Computed values

According to r²SCAN+D3(BJ), C2Cl4S2 (P21/c, monoclinic) (6 GPa) (remark: without LO-TO splitting) has a maximum zone-center phonon frequency (no LO-TO splitting) of 857 cm^-1.
According to DFT (PBEsol), LaRu2GeAs (I4mm) (remark: without LO-TO splitting) has a maximum zone-center phonon frequency (no LO-TO splitting) of 284 cm^-1.
According to PET-OMat-S+D3(BJ) (machine-learned potential), rutile SnO2 (remark: without LO-TO splitting) has a maximum zone-center phonon frequency (no LO-TO splitting) of 725 cm^-1. In experiments on it, the highest zone-centre phonon is 776 cm⁻¹ (rutile, B2g Raman).
According to PBEsol+D3, tetragonal H4NBr (under uniaxial strain of +1.5% in the [100] direction, other dimensions fixed) (remark: without LO-TO splitting) has a maximum zone-center phonon frequency (no LO-TO splitting) of 3088 cm^-1. When unstrained H4NBr (phase II, disordered cubic (CsCl type), P-43m) is measured, the highest zone-centre phonon is 3135 cm⁻¹ (single crystal, 300 K, F2 N-H stretch (nu3), highest Raman-active fundamental, Raman scattering).
According to PET-OMat-S (machine-learned potential), Ca2La2Ir (P4/mmm, tetragonal) (remark: without LO-TO splitting) has a maximum zone-center phonon frequency (no LO-TO splitting) of 211 cm^-1.
According to SevenNet-0 (machine-learned potential), HfAu5Al (P4/mmm) (remark: doubtful: it relaxed to a cell whose proportions differ from the given one's by over 8%; without LO-TO splitting) has a maximum zone-center phonon frequency (no LO-TO splitting) of 209 cm^-1.
According to rVV10, ScRh3 (Pm-3m, cubic) (using the TaRh3 cell parameters) (remark: without LO-TO splitting) has a maximum zone-center phonon frequency (no LO-TO splitting) of 246 cm^-1.
According to vdW-DF3-opt2, HfRe (Pm-3m, cubic) (remark: without LO-TO splitting) has a maximum zone-center phonon frequency (no LO-TO splitting) of 170 cm^-1.
At the DFT (PBEsol) level, Sn3Ge4C (P3m1, trigonal) (1.5 GPa) (remark: without LO-TO splitting) shows a maximum zone-center phonon frequency (no LO-TO splitting) of 571 cm^-1.
At the r2SCAN meta-GGA level, Nb2W3Mo4 (P-3m1, trigonal) (biaxially strained by +0.5% in the (0001) plane) (remark: without LO-TO splitting) shows a maximum zone-center phonon frequency (no LO-TO splitting) of 250 cm^-1.
At the PET-MAD-S 1.6 (machine-learned potential) level, Fr2ZnF4 (I4/mmm, tetragonal) (remark: without LO-TO splitting) shows a maximum zone-center phonon frequency (no LO-TO splitting) of 409 cm^-1.
At the DFT-LDA level, delafossite CuInO2 (remark: without LO-TO splitting) shows a maximum zone-center phonon frequency (no LO-TO splitting) of 676 cm^-1. Measurements on it find a highest zone-centre phonon of 678 cm⁻¹ (3-layer polytype, powder, Raman).